First-principles data

Crystal; Symmetry; Case; Method; Remark; Calculated E_gap [eV]; measured
Pt2AuSn4; -; (0001) thin film, about 9 Å thick (on the ordered crystal's own axes), with Ge for the outermost Sn; HSE; -; 0.00; -
CaRuSn; -; (100) thin film, about 9 Å thick (on the ordered crystal's own axes); DFT-LDA; -; 0.00; -
MgGeN2; I-42d; (110) facet, 10.0 Å film; GGA-PBEsol; -; 1.84; MgGeN2 (Pna21): band gap = 4.28 eV (film, optical transmittance)
V4Mo4Cr; I4/mmm; (110) facet, 19.2 Å film; HSE; -; 0.00; -
Sc6Ga2O; Fm-3m; -; HSE; -; 0.00; -
FrK2NbO4; I-42m; -; HISS; -; 5.83; -
Ta3Mo4; R-3m; -; GGA-PBEsol; -; 0.00; -
Pt2Zn4AlSi; -; (11-20) thin film, about 10 Å thick (on the ordered crystal's own axes); r²SCAN; -; 0.00; -
UCdO4; Cmmm; -; HSEsol; -; 3.91; -
PbBi2S4; R-3m; sheet, 2 layers; BEEF-vdW; -; 1.22; -
Ga5NP4; Imm2; (100) facet, 3.7 Å film; HSE06@PBE; -; 2.94; -
ordered Mg0.5Zn0.25Hg0.25SiAs2; Pm; -; SCAN0; -; 0.49; -
In2BiTe; Cmcm; -; r²SCAN+SOC; -; 0.00; -
Rb2Cd2OSe2; P-1; -; DSH; -; 3.05; -
Ga3N2P; P3m1; (11-20) facet, 10.2 Å film; HSE; -; 0.98; -
Ta2V2C3; C2/m; (001) surface, 14.9 Å film; HSE; -; 0.00; -
TiAg8; I4/mmm; -; HSE; -; 0.00; -
Cd4HgSe5; R3m; (11-20) surface, 6.5 Å film; DFT-LDA; -; 1.36; -
Gd2BiO2; Fmmm; -; HSE; -; 0.00; -
Ba4In2O; I41/amd; -; HSE; -; 0.00; -
suredaite (PbSnS3); -; (010) facet, 3.9 Å film; HISS; -; 3.47; bulk PbSnS3 (orthorhombic, Pnma): band gap = 1.05 eV
InSbO3; R3m; (11-20) facet, 5.9 Å film; HSE; doubtful: the cells may differ in a second way, such as a distortion that only some of them made, so their differences needn't come from the stated change; 4.10; -
Cd2ZnSe3; P31m; (10-10) facet, 6.3 Å film; GW (G0W0 from r²SCAN); -; 3.84; bulk Cd2ZnSe3 (alloy, P63mc): band gap = 1.99 eV (295 K, photoluminescence)
ordered Si0.5Sn0.5; I213; -; HSE; -; 0.00; -